[LDA] LaSc2Si3 (P4/mmm): calculated energy gap = 0.00 eV
[HSEsol] Mg3Zr (Cmmm): calculated energy gap = 0.00 eV
[HSE06] V6RuCo (Pm-3): calculated energy gap = 0.00 eV
[MGGAC] MgZnO2 (I41/amd), -0.75% biaxial strain in the (001) plane: calculated energy gap = 2.81 eV [lab value: MgZnO2 (alloy, P63mc): band gap = 4.5 eV (film)]
[HSE06] Ta2AlB (P63/mmc): calculated energy gap = 0.00 eV
[PBEsol] CoAuIn4 (P4/mmm): calculated energy gap = 0.00 eV
[r2SCAN] RbLiZnO2 (P3m1): calculated energy gap = 2.33 eV
[B3PW91] LaYSc2Ge2O10 (C2): calculated energy gap = 5.78 eV
[SG4] SrCuO2 (Cmcm), +3.6% shear strain between [010] and [001]: calculated energy gap = 0.00 eV [lab value: SrCuO2 (Cmcm): optical gap = 1.42 eV (roughly, for light polarised along the Cu–O chains, at 300 K, by optical absorption and photoreflectance, on a single crystal)]
[HSEsol] La4Mg3Ga (R-3m): calculated energy gap = 0.00 eV
[vdW-DF3-opt1] ordered V2Se0.25S0.75 (I4mm): calculated energy gap = 0.00 eV
[HSE06] CaLa2Zn (P4/mmm), +1.6% biaxial strain in the (100) plane, other dimensions held: calculated energy gap = 0.00 eV
[PBEsol] VPd3Au2 (Cmmm), on the lattice of TiPd3Au2: calculated energy gap = 0.00 eV
[WC] TaWMoRh (P4mm): calculated energy gap = 0.00 eV
[HSE06] PbZnSeTe (R3m), on the lattice of HgZnSeTe: calculated energy gap = 1.06 eV
[vdW-DF3-opt2] CaCuTeF (P4/nmm), -0.75% biaxial strain in the (001) plane: calculated energy gap = 1.72 eV